Simulation summary

Li3MoO3F3 in R3 by optB88-vdW => computed minimum direct band gap 3.885 eV
LiGaSSe in I212121, -1% (010) biaxial strain by M11-L => computed minimum direct band gap 2.842 eV
CaAg2GeS4 in I222, uniaxial strain ε = +0.75% along [100] by GW (G0W0 from HSE06) => computed minimum direct band gap 2.244 eV
lead(IV) oxide in I41/amd, -1.5% (100) biaxial strain by WC (remark: doubtful: the gap is so narrow that the bands may be crossed or inverted) => computed minimum direct band gap 0.375 eV
Sr4SbBiO in I4mm by AM05 => computed minimum direct band gap 1.022 eV
Cd3HgSe3Te in P3m1 by hybrid DFT (HSE06) => computed minimum direct band gap 0.493 eV
Mg4SSe3 in Pm-3m by DSH => computed minimum direct band gap 3.086 eV
scandium indium yttrium nitride (Sc2InYN4) in P4mm by MN12-SX => computed minimum direct band gap 1.542 eV
indium vanadate in Cmcm, +1.5% (100) biaxial strain by DFT (r2SCAN) => computed minimum direct band gap 3.612 eV
Na2TlPSe4 in I-42m by hybrid DFT (HSE06) => computed minimum direct band gap 2.819 eV
SrCaNH in R3m by DFT (r2SCAN) => computed minimum direct band gap 2.206 eV
rutile SnO2 in P42/mnm, +3% shear strain between [001] and [110] by hybrid DFT (HSE06) => computed minimum direct band gap 2.787 eV [measured: unstrained SnO2 (rutile, P42/mnm): band gap 3.6 eV (direct, low temperature)]
tungsten aluminum oxide (WAlO4) in C2/m, -1% (001) biaxial strain by hybrid DFT (HSE06) => computed minimum direct band gap 2.381 eV, total energy per atom referenced to zero strain 2.793 meV/atom, mean in-plane stress (negative in compression) -4.568 GPa
hafnium tin sulfide (HfSnS4) in P3m1, +1.5% (0001) biaxial strain by GW (G0W0 from HSE06) => computed minimum direct band gap 3.012 eV
lithium orthoniobate in I4/mmm, under an applied pressure of 9 GPa by DSH => computed minimum direct band gap 3.554 eV
KSrCO3F in P-6m2, -3% biaxial strain in (0001), no Poisson relaxation by DFT-LDA => computed minimum direct band gap 4.346 eV [measured: unstrained KSrCO3F (P-6m2): optical gap 6.36 eV (single crystal, UV transmission cut-off wavelength)]